Simulation summary

Formula  Symmetry  Case  Theory  Remark  Result  experiment
HfTa$_3$WC$_5$  Cm  V$_{C}$ (q = 0) (site 1 of 5), periodic cell with 30 atoms  rev-vdW-DF2  -  N(E) within ~0.4 eV of E$_F$ 0.339 states/eV per atom  -
ordered NbAs$_{0.5}$P$_{0.5}$  Imm2  -  PET-MAD-S 1.6 (machine-learned potential)  -  formation energy -0.94 eV atom⁻¹  -
ordered In$_{0.4}$Ga$_{0.2}$Al$_{0.4}$Sb  R3m  -  GGA-PBE  -  a 4.520 Å; length of lattice vector c 55.34 Å; density 4.895 g/cc; average nearest-neighbor distance 2.738 Å; min. internuclear distance 2.694 Å  -
alpha-GeSe  Pnma  atomically thin sheet, 2L  rev-vdW-DF2  -  ionization potential (IP) 4.70 eV  GeSe (orthorhombic layered, Pnma): ionisation energy 5.48 eV (XPS)
Sb$_3$Al$_2$GaP$_2$As$_4$  Cm  -  rev-vdW-DF2  -  calculated electronic band gap 0.00 eV  -
ordered InTe$_{0.5}$Se$_{0.5}$  Pmn2$_1$  atomically thin sheet, number of layers: 1  LDA  -  ionization potential (IP) 5.78 eV  -
ordered Sn$_{0.25}$Si$_{0.75}$(100)  P2/m  5.7 Å layer with hydrogen surface passivation  GGA-PBEsol  -  electron affinity χ 3.64 eV  -
TiTaAlC  P-3m1  Ga$_{Al}$, 1 out of 8  GGA-PBE  -  N(E) within ~0.4 eV of E$_F$ 0.327 states/eV per atom  -
PtNiGeSi(010)  P2$_1$/m  7.2 Å thick film  PW91  -  N(E) within ~0.2 eV of E$_F$ 0.555 states/eV per atom  -
Co$_2$Cu(001)  P2/m  18.2 Å thick film  PET-OMat-S (machine-learned potential)  -  surface formation energy 1.67 J/m^2  -
In2GaN2As  C2  Se substituting for N (next to 2 Ga and 2 In), 1 in 10  GGA-PBE  doubtful: it includes the strain energy of another functional's geometry  substitutional energy -1.26 eV  -
ZrTiO4  C2/m  V substituting for Ti, 1 in 6  GGA-PBE  doubtful: it includes the strain energy of another functional's geometry  substitutional energy 2.30 eV  -
TlPbI$_3$  Cmcm  -  AM05  -  mean atomic volume 41.5 Å^3/atom  volume 40.81 Å³/atom (diffraction)
Nb$_4$FeSi  P4/mcc  -  GGA-PBEsol  -  N(E) within ~0.4 eV of E$_F$ 1.044 states/eV per atom  -
Li$_4$NF(001)  I4$_1$/a  4.9 Å thick film  PBEsol+D3  -  ionization potential (IP) 2.12 eV  -
InGaPAs  P3m1  neutral In vacancy (next to 4 As), 36-atom cell, from the pure elements  GGA-PBE  -  formation energy E$_f$ 2.44 eV  -
ordered Cd$_{0.5}$Zn$_{0.5}$O(11-20)  R3m  10.0 Å thick film  LDA  -  ionization potential (IP) 5.98 eV  -
InBi(100)  P4/nmm  9.8 Å thick film  GGA-PBE  doubtful  N(E) within ~0.2 eV of E$_F$ 0.405 states/eV per atom  -
Ta$_3$C$_2$N  R32  -  LDA (VWN)  doubtful: it includes the strain energy of another functional's geometry  ΔH$_{mix}$ relative to TaN (P-6m2) and TaC (P-6m2) -26.03 meV/atom  -
Hf3Se5S  -  As substituting for S in a sheet, 1 in 4  optB88-vdW  -  substitutional energy 2.72 eV  -
A15 Ti$_3$Au  -  -  GGA-PBEsol  -  N(E) within ~0.4 eV of E$_F$ 1.079 states/eV per atom  -
W$_2$Mo(100)  C2/m  9.5 Å thick film  GGA-PBE  -  electron work function 4.05 eV  -
SiC  Pmm2  H$_{C}$ (next to 4 C), +2.4% (010) epitaxial strain, dopant fraction 1/16  SevenNet-0 (machine-learned potential)  -  substitutional energy -0.07 eV  -
RuNiCu  I4mm  (110) surface, 7.3 Å film  r²SCAN  -  N(E) within ~0.2 eV of E$_F$ 1.018 states/eV per atom; DOS spin polarization near E$_F$ -2.27 %; maximum local spin moment 1.775 μ_B  -